{"compound": "CoAl₃", "space_group": "Pm-3m", "system": "-2.4% uniaxial strain parallel to [111]", "method": "DFT (LDA)", "remark": "doubtful", "Fermi velocity averaged over the Fermi surface [10⁵ m/s]": 5.520}
{"compound": "TaVO₅", "space_group": "P2₁/m", "system": "-1% uniaxial strain parallel to [100]", "method": "DFT-PBEsol", "mean atomic volume [Å³ per atom]": 12.7, "experiment": "unstrained TaVO5 (Pnma): volume 16.19 Å³/atom (diffraction)"}
{"compound": "ordered ZnS₀.₅Se₀.₅", "space_group": "P3m1", "system": "ordered P3m1 structure with 25% unlike-atom pairs", "method": "HSE06@PBE", "theoretical electronic band gap [eV]": 2.55}
{"compound": "ordered Ge₀.₇₅Si₀.₂₅", "space_group": "P-4m2", "method": "GFN1-xTB (tight binding)", "compression modulus [GPa]": 73}